Computed values

DFT-PBEsol predicts that SrY2F8 (space group C2/m) has a hole mass (harmonic mean over directions) of 3.837 m_e, a shear modulus (Hill average) of 21.36 GPa, a Young's modulus (Hill average) of 59.24 GPa, a Poisson's ratio (Hill average) of 0.387 and a longitudinal speed of sound in a polycrystal of 4.897 km/s.
DFT-PBEsol predicts that Sr2TaNbF14 (space group Pm) (+1.5% biaxial strain in the (001) plane) has a volume of 13.3 Å³/atom.
r2SCAN+D3(BJ) predicts that Ba2SrCaSe4 (space group P2/m) (remark: doubtful: it includes the strain energy of another functional's geometry) has a formation energy of -2.35 eV/atom.
HSEsol gives La6LuScO2 (space group Fm-3m) a volume of 26.4 Å³/atom.
DFT-PBEsol predicts that Y2NiIn (space group P4/mmm) has a resistivity times mean free path, ρλ (in the basal plane) of 13.19 10⁻¹⁶ Ω m², a resistivity times mean free path, ρλ (along c) of 13.29 10⁻¹⁶ Ω m², a Poisson's ratio (Hill average) of 0.301, a longitudinal speed of sound in a polycrystal of 4.270 km/s, a transverse speed of sound in a polycrystal of 2.279 km/s and an elastic Debye temperature of 270.3 K.
DFT-PBEsol predicts that Cu4As (space group I4/m) (+1.2% strain applied along the [110] axis) has a lowest optical phonon at the zone centre (negative if imaginary) of 116.2 cm⁻¹.
As measured, BaPtGe3 (I4mm) has a volume of 21.31 Å³/atom (293 K, diffraction). DFT (r2SCAN) predicts that BaPtGe3 (space group Fmm2) has a volume of 21.7 Å³/atom.
DFT-PBEsol gives Ca4AsSbO (space group I4mm) ((100)-plane biaxial strain: +1.6%, cell clamped out of plane) (remark: without LO-TO splitting) a highest zone-center phonon of 374 cm-1.
DFT-PBEsol gives lanthanum lutetium oxide (space group Pmn21) a mean electronic relative permittivity of 5.120 and a long-wavelength refractive index (mean over directions) of 2.263.
DFT-PBEsol predicts that perovskite magnesium metagermanate (space group Pnma) has an elastic Debye temperature of 747.0 K.
DFT (r2SCAN) gives HfSiC2 (space group Pmc21) a volume of 12.7 Å³/atom.
PET-OMAD-S (machine-learned potential) gives SnGeSi4 (space group P3m1) a volume of 22.6 Å³/atom.
r2SCAN+SOC gives CdGe2 (space group R-3m) a volume of 22.4 Å³/atom.
DFT-PBEsol gives Sn5C4Ge (space group I-4) a bulk modulus of 109 GPa.
hybrid DFT (HSE06) predicts that Ti2Al (space group P63/mmc) has a formation energy of -0.35 eV/atom.
DFT-PBEsol predicts that CaSr4 (space group R-3m) has an elastic constant C33 of 34.96 GPa, an elastic constant C44 of 6.54 GPa, a Drude plasma energy (mean over directions) of 2.158 eV, a Drude plasma energy (in the basal plane) of 2.073 eV, a Drude plasma energy (along c) of 2.318 eV and a resistivity times mean free path, ρλ (mean over directions) of 33.75 10⁻¹⁶ Ω m².